PBE+D3(BJ) run on Hf2S2TeSe [P3m1], (2+2) SL finished: D_calc = 7.264 g/cm³, mean nearest-neighbor separation = 2.613 Å, lattice parameter a = 3.687 Å, unit cell dimension c = 24.38 Å, average bond length from Se to its 3 closest atoms = 2.674 Å, average bond length from Te to its 3 closest atoms = 2.878 Å
mBJ run on magnesium cadmium zinc oxide MgCdZn2O4 [Pm], (1+1) SL finished: electron effective mass = 0.36 mₑ
PET-OMat-S (machine-learned potential) run on W-Fe-Al compound WFe2Al [Fm-3m] finished: atomic volume = 12 Å3/atom
PET-OMat-S (machine-learned potential) run on ordered Al0.5Ga0.5N [P-6m2], (1+1) SL finished: atomic volume = 11 Å3/atom
PBEsol run on Ru-Pd compound RuPd [R-3m], (1+1) SL finished: density of states within about 0.4 eV of the Fermi energy = 1.310 states/eV per atom
PBE run on ScInN2 [P3m1], 1 + 1 superlattice (remark: doubtful) finished: harmonic mean of the directional hole effective masses = 0.575 mₑ
PBE run on Pt3PdGe4 [Pm] (remark: doubtful: it includes the strain energy of another functional's geometry) finished: E_form = -0.5 eV/atom
r²SCAN+rVV10 run on PtClBr, two-dimensional (2D) nanosheet, 2L, parallel, top-layer Br over bottom-layer Cl finished: calculated E_g = 0.0 eV
r²SCAN+D3(BJ) run on TiMoSSe2Te [Pm], (1+1) SL finished: density of states within about 0.4 eV of the Fermi energy = 0.302 states/eV per atom
SevenNet-l3i5 (machine-learned potential) run on gallium aluminum indium oxide Ga2AlInO6 [Cm], (1+1) SL finished: G_VRH = 60.85 GPa, VRH-averaged elastic modulus E = 160.3 GPa, Γ-point frequency of the computational cell's topmost phonon branch = 710.1 cm⁻¹, Poisson's ratio (Hill) = 0.317, polycrystalline longitudinal sound velocity = 6.478 km s⁻¹, aggregate shear-wave velocity V_S = 3.353 km s⁻¹
PBEsol run on HfTiSi2O8 [Cmmm], 1 + 1 superlattice finished: electron effective mass = 0.74 mₑ
PBEsol+D3(BJ) run on InGaPAs [Pmm2], 1 + 1 superlattice finished: incompressibility = 72 GPa
PBE run on Co3SiGe [P-6m2], 1 + 1 superlattice finished: density of states within about 0.4 eV of the Fermi energy = 0.963 states/eV per atom, spin polarization near the Fermi level = -33.88 %, highest spin moment of any atom = 0.793 μ_B
MACE-MPA-0 (machine-learned potential) run on Cu4O2SeS [P2], 1 + 1 superlattice (remark: doubtful) finished: atomic volume = 15 Å3/atom
r²SCAN+D3(BJ) run on Ga3As2Sb [I-4m2] (remark: doubtful: it includes the strain energy of another functional's geometry) finished: E_form = -0.3 eV/atom
r2SCAN run on titanium tungsten vanadium oxide TiWV2O8 [P2], (1+1) SL finished: D_calc = 6.064 g/cm³, mean nearest-neighbor separation = 1.893 Å, lattice parameter a = 4.557 Å, lattice parameter b = 5.548 Å, unit cell dimension c = 4.999 Å, lattice angle β of the conventional cell = 90.33 °
PBE+D3 run on ZnPbHg2S2Te2 [P3m1], (2+2) SL (remark: doubtful: it includes the strain energy of another functional's geometry) finished: E_form = -0.3 eV/atom
r²SCAN+D3(BJ) run on tin diselenide, two-dimensional (2D) nanosheet, bilayer, parallel stacking, Se over Se finished: bilayer binding energy = 0.171 J/m²
PBEsol run on ordered Zr0.5Ti0.5Si [P21/m] finished: density of states within about 0.4 eV of the Fermi energy = 0.371 states/eV per atom
PBEsol run on strontium zinc fluoride SrZnF4 [P4/mmm] finished: D_calc = 4.873 g/cm³, mean nearest-neighbor separation = 2.276 Å, lattice parameter a = 3.766 Å, unit cell dimension c = 5.502 Å, average bond length from Zn to its 8 closest atoms = 2.246 Å
PBE+D3(BJ) run on ScSbTe3, sheet, two layers, turned 180°, Te over Te (remark: doubtful) finished: EA = 3.4 eV
PBE run on Ta2Nb4C3N3 [Pm], 1 + 1 superlattice finished: density of states within about 0.4 eV of the Fermi energy = 0.529 states/eV per atom
MACE-MPA-0 (machine-learned potential) run on lutetium [P63/mmc] finished: atomic volume = 29 Å3/atom; vs observed: volume = 29.50 Å³/atom (diffraction)
LDA run on Hf2Co4SiGe [P4/mmm], (1+1) SL finished: atomic volume = 13 Å3/atom
PET-OMAD-S (machine-learned potential) run on HfMoCN [P3m1], (1+1) SL finished: Debye temperature (elastic) = 544.3 K
r2SCAN run on anti-Ruddlesden–Popper Ca4As2O [I4/mmm] finished: D_calc = 3.401 g/cm³, mean nearest-neighbor separation = 2.572 Å, lattice parameter a = 4.547 Å, unit cell dimension c = 15.40 Å, average bond length from Ca to its 2 closest atoms = 2.535 Å; vs observed: a = 4.537 Å
PBEsol run on aluminum monoxycarbide [R3m] finished: atomic volume = 11 Å3/atom
LDA run on HfSTe, two-dimensional (2D) nanosheet finished: WF = 4.9 eV
r²SCAN+rVV10 run on WMoSeSTe2 [P3m1], (1+1) SL finished: atomic volume = 22 Å3/atom
PET-OMat-S (machine-learned potential) run on La-Th-Ag compound LaThAg4 [P6/mmm], (1+1) SL finished: incompressibility = 65 GPa
LDA run on silver titanium selenide Ag4TiSe4 [I-42m] finished: electron effective mass = 1.21 mₑ
PBE+D3 run on indium monotelluride, two-dimensional (2D) nanosheet finished: EA = 3.8 eV